compound	space group	case	method	remark	volume [Å³/atom]	lab value
NiAl$_{4}$	I4/m	biaxially strained by -1.2% in the (001) plane	EAM (force field)	-	14.1	-
LiAg$_{2}$PCl$_{6}$	R3	-	rev-vdW-DF2	-	32.2	-
molybdenum(III) sulfide	P2$_{1}$/m	+1% [010] uniaxial strain	GFN1-xTB (tight binding)	doubtful: it relaxed to a cell whose proportions differ from the given one's by over 8%	18.8	unstrained Mo2S3 (P21/m): volume = 16.48 Å³/atom (diffraction)
L12 FePd$_{3}$	-	FM ordering	r2SCAN	-	14.4	-
silver aluminium oxide	P6$_{3}$/mmc	biaxially strained by +2.4% in the (11$\bar{2}$0) plane	r2SCAN	-	11.4	unstrained AgAlO2 (P63/mmc): volume = 11.09 Å³/atom (diffraction)
Mg$_{3}$Zn$_{3}$S$_{4}$Se$_{2}$	P3m1	-1% [1$\bar{1}$00] uniaxial strain	PBEsol	-	21.9	-
Sc$_{4}$Zr$_{2}$Al$_{2}$SiC	I4/mmm	-	PET-OMat-S (machine-learned potential)	-	21.1	-
Zr$_{2}$NbSi$_{2}$	P4/mbm	-	SG4	-	17.3	-
SrPbGeSe4	Ama2	-	r2SCAN	-	29.2	-
TiMoTaC$_{3}$	C2/c	-	PBEsol	-	10.3	-
Mg2GeO4	I-42d	-1.5% biaxial strain in the (001) plane	HSE06	-	12.0	unstrained Mg2GeO4 (Fd-3m): volume = 10.01 Å³/atom (diffraction)
Ta3VIr2	Fmm2	-	HISS	-	16.6	-